First-principles data

Mn$_{2}$AuAl [Pmmm, no. 47], -0.75% (001) biaxial strain by DFT (PBEsol) -> atomic volume 13.9 Å³/atom
NiAs-type MgTe [P63/mmc] by DFT (PBEsol) -> atomic volume 25.8 Å³/atom; vs observed: MgTe (P63mc): volume = 32.42 Å³/atom (diffraction)
Ta$_{5}$SbAs$_{3}$ [Cm, no. 8], +1% (001) biaxial strain by CHGNet 0.3.0 (machine-learned potential) -> atomic volume 19.8 Å³/atom
CsAg$_{2}$SbTe$_{4}$ [I$\bar{4}$2m, no. 121] by DFT (PBEsol) -> atomic volume 36.0 Å³/atom
Li$_{6}$SiMoO$_{8}$ [Pm, no. 6], +3% (001) biaxial strain by PET-OMAD-S (machine-learned potential) -> atomic volume 10.9 Å³/atom
TcN [P63/mmc], +2.4% biaxial strain in the (0001) plane by CHGNet 0.3.0 (machine-learned potential) -> atomic volume 10.0 Å³/atom
Ni$_{3}$AuCu$_{2}$Sn$_{2}$ [Pm, no. 6], -2.4% (001) biaxial strain by revPBE -> atomic volume 15.0 Å³/atom
Al$_{4}$PAs$_{3}$ [Amm2, no. 38], +0.75% (001) biaxial strain by DFT (PBEsol) -> atomic volume 22.4 Å³/atom
TaSbO$_{5}$ [Pm, no. 6] by MACE-MPA-0 (machine-learned potential) (remark: doubtful) -> atomic volume 14.2 Å³/atom
CsCl-type YAu by DFT (PBEsol) -> atomic volume 22.3 Å³/atom; vs observed: volume = 22.54 Å³/atom (diffraction)
Rb$_{2}$PbCdBr$_{6}$ [P4/mmm, no. 123] by AM05 -> atomic volume 38.2 Å³/atom
MgPb [P4/mmm, no. 123], +3.6% (001) biaxial strain by SevenNet-0 (machine-learned potential) (remark: doubtful: it relaxed to a cell whose proportions differ from the given one's by over 8%) -> atomic volume 26.7 Å³/atom